Computed values

- Mg2ZnP2 (space group No. 156): MN15 computed direct gap Eg,dir 3.766 eV
- Pb4HgSe3Te2 (space group No. 160): r²SCAN+rVV10+SOC (remark: doubtful: the cells may differ in a second way, such as a distortion that only some of them made, so their differences needn't come from the stated change) computed direct gap Eg,dir 0.521 eV
- B3As2Sb (space group P3m1), -2.25% biaxial strain in the (10-10) plane, other dimensions held: GW (G0W0 from r²SCAN) computed direct gap Eg,dir 2.338 eV
- MgGa2Se2Te2 (space group No. 5), biaxially strained by +2% in the (100) plane: DD-RSH-CAM computed direct gap Eg,dir 2.512 eV
- Sc2GaN3 (space group No. 71), constrained to the Sc2AlN3 lattice: DFT-LDA computed direct gap Eg,dir 1.577 eV
- BiNbO4 (space group No. 36), +2.25% [010] uniaxial strain: HSE06 hybrid DFT computed direct gap Eg,dir 3.974 eV [lab value: unstrained BiNbO4 (P-1): band gap = 3.36 eV (powder, diffuse reflectance)]
- ordered Ge0.625Si0.375 (space group No. 8): B3LYP+SOC computed direct gap Eg,dir 1.428 eV
- delafossite AgInO2: HSEsol computed direct gap Eg,dir 2.608 eV [lab value: smallest direct gap = 3.0 eV (3-layer polytype, powder, diffuse reflectance)]
- AlSBr (space group No. 156): HSE06+D3(BJ) computed direct gap Eg,dir 4.911 eV
- ScCu3Al2O6 (space group No. 164): HISS computed direct gap Eg,dir 4.160 eV
- BaSrCdAs2 (space group Cmc21): HSE06 hybrid DFT computed direct gap Eg,dir 1.238 eV
- CsRbLiInH6 (space group P3m1): HSE06 hybrid DFT computed direct gap Eg,dir 2.734 eV
- SrCaTi2O6 (space group Imm2): HSE06 hybrid DFT computed direct gap Eg,dir 3.807 eV
- Mg2V2O7 (space group No. 12): r2SCAN meta-GGA computed direct gap Eg,dir 2.978 eV
- delafossite YCuO2 (space group No. 166): B1WC computed direct gap Eg,dir 4.092 eV
- Au2InScSe3S (space group No. 1): DFT-LDA computed direct gap Eg,dir 1.103 eV
- β-cristobalite-type GeO2 (space group I-42d), +3% biaxial strain in the (001) plane, other dimensions held: HSE06 hybrid DFT computed direct gap Eg,dir 5.828 eV [lab value: unstrained GeO2 (rutile, P42/mnm): band gap = 4.6 eV (single crystal, spectroscopic ellipsometry)]
- NaTlFe2S4 (space group No. 5): optB86b-vdW+U computed direct gap Eg,dir 1.238 eV
- LiIrSe2 (space group No. 166), constrained to the LiIrS2 lattice: DSH computed direct gap Eg,dir 1.958 eV
- TlSbF6 (space group R-3m): HSE06 hybrid DFT computed direct gap Eg,dir 5.872 eV
- ordered In0.8Al0.2N (space group No. 160): evGW@r²SCAN computed direct gap Eg,dir 0.749 eV
- CdS (space group No. 160): HSE06 hybrid DFT computed direct gap Eg,dir 2.169 eV [lab value: CdS (wurtzite, P63mc): band gap = 2.45 eV]
- LaPbSbO6 (space group No. 149), external pressure of 20 GPa: GW (G0W0 from HSE06) computed direct gap Eg,dir 5.026 eV
- Cd2AsI (space group I-42d), at 1 GPa: CAM-B3LYP computed direct gap Eg,dir 3.845 eV